Calculations on alpha-MnAs [P63/mmc] with revPBE yield an enthalpy of formation of -0.21 eV atom⁻¹. As measured, it has a formation enthalpy of -13.7 kcal/mol (298 K).
Calculations on TlGaTe2 [I4/mcm] with r2SCAN0 yield a volume of 31.5 Å³ per atom. When it is measured, the volume is 30.48 Å³/atom (diffraction).
With G₀W₀@r2SCAN, plus r2SCAN's shift by spin-orbit coupling, we obtain for Na2CdSnS4 [C2] (on the r2SCAN+rVV10 structure) a calculated Eg of 3.59 eV.
With B3LYP, we obtain for cubic perovskite MgKF3 an elastic modulus C33 of 131 GPa, an elastic modulus C44 of 47.5 GPa and an elastic modulus C66 of 47.5 GPa. Experiment gives it a C44 of 49.83 GPa.
With HSE, we obtain for GdScO3 [Pnma] (on the r2SCAN structure) (remark: on the structure from r²SCAN) a high-frequency dielectric constant ε∞ of 4.21.
With revPBE, we obtain for NaI (sodium iodide) [Fm-3m] a high-frequency dielectric constant ε∞ of 3.14. In experiments on it, the electronic permittivity is 2.91 (NaCl type).
Calculations on dolomite CaMgC2O6 [R-3] with HSEsol, Reuss's bound, as under hydrostatic pressure yield a bulk modulus of 96 GPa. In the lab, CaMgC2O6 (R-3) shows a bulk modulus of 94.9 GPa (dolomite, single crystal, 298 K, adiabatic).
Calculations on B33 ZrNi [Cmcm] with revTPSS yield a volume of 16.3 Å³ per atom. Measurements on it find a volume of 16.65 Å³/atom (diffraction).
Calculations on alpha-Li2O with HSE yield an enthalpy of formation of -1.89 eV atom⁻¹. In the lab, Li2O (Fm-3m) shows a formation enthalpy of -2.068 eV/atom (298.15 K).
With r2SCANh, we obtain for Na2W2O7 [Cmce] a calculated Eg^dir of 5.28 eV.
With optB88-vdW, we obtain for Ba4B11O20F [Cmc2_1] a volume of 12.1 Å³ per atom. In the lab, Ba4B11O20F (Cmc21) shows a volume of 12.04 Å³/atom (296 K, diffraction).
Calculations on BeTe [F-43m] with HSE yield a static dielectric constant κ of 8.0.
Calculations on monoclinic NaSbS2 [C2/c] (with r2SCAN cell and atomic positions) with LC-ωPBE yield a calculated Eg of 5.85 eV. Experiment gives it a band gap of 1.73 eV (monoclinic, powder, 300 K, UV-Vis diffuse reflectance).
With r2SCAN's gap plus its shift to 300 K, by r2SCAN's harmonic phonons, and in part a learned potential's expansion of a structure that it relaxed and DFT didn't, we obtain for FeSi-type OsSi [P213] (on the r2SCAN structure) a calculated Eg of 0.43 eV. When OsSi (P213) is measured, the band gap is 0.34 eV (cubic FeSi type, 300 K).
Calculations on HgCl2 (mercury chloride) [Pnma] with r2SCAN+D3 yield a calculated Eg^dir of 3.22 eV. When it is measured, the optical gap is 4.45 eV (300 K, optical absorption edge).
With LAK, we obtain for pyrite-type MnS2 a bulk modulus of 66 GPa. When it is measured, the bulk modulus is 76 GPa (hauerite, powder, isothermal, static compression).
With GGA-PBE, we obtain for huntite-type YAl3B4O12 a longitudinal sound velocity of 9.03 km/s, a vT of 4.79 km/s and a TD of 750 K. In experiments on YAl3B4O12 (R32), the Debye temperature is 820 K (calorimetric, approximate, from specific heat at 1.5-25 K).
Calculations on C15 Al2Gd with HSE yield an elastic modulus C33 of 177 GPa, an elastic modulus C44 of 62.8 GPa and an elastic modulus C66 of 62.8 GPa. Experimentally, Al2Gd (Fd-3m) has a C44 of 64.61 GPa (4 K, measured elastic constants).
With PBE+D3, we obtain for Fe2BP3O12 [P6_3/m] (remark: D3 may have made this false; in its own antiferromagnetic order) a magnetization M of 0.00 μB/atom.
Calculations on α-MnS with SCAN yield an a of 5.152 Å. Experimentally, it has a = 5.223 Å (rock salt).
With r2SCAN+D4, we obtain for L12 Rh3Ti a volume of 13.8 Å³ per atom. In the lab, it shows a volume of 13.96 Å³/atom (diffraction).
With r2SCAN+rVV10, we obtain for Li(H2SeO3)(HSeO3) [Pc] an enthalpy of formation of -1.14 eV atom⁻¹. Measurements on Li(H2SeO3)(HSeO3) (Pc) find a formation enthalpy of -1371.7 kJ/mol, or -1.1847 eV/atom (single crystal, 298.15 K, solution calorimetry).
Calculations on PdGa [P213] with GGA-PBEsol yield an a of 4.880 Å. In the lab, it shows a = 4.897 Å (295 K, Guinier powder X-ray diffraction).
Calculations on YVO4 (yttrium vanadium oxide) [I4_1/amd] with HSE yield a high-frequency dielectric constant ε∞ of 3.74.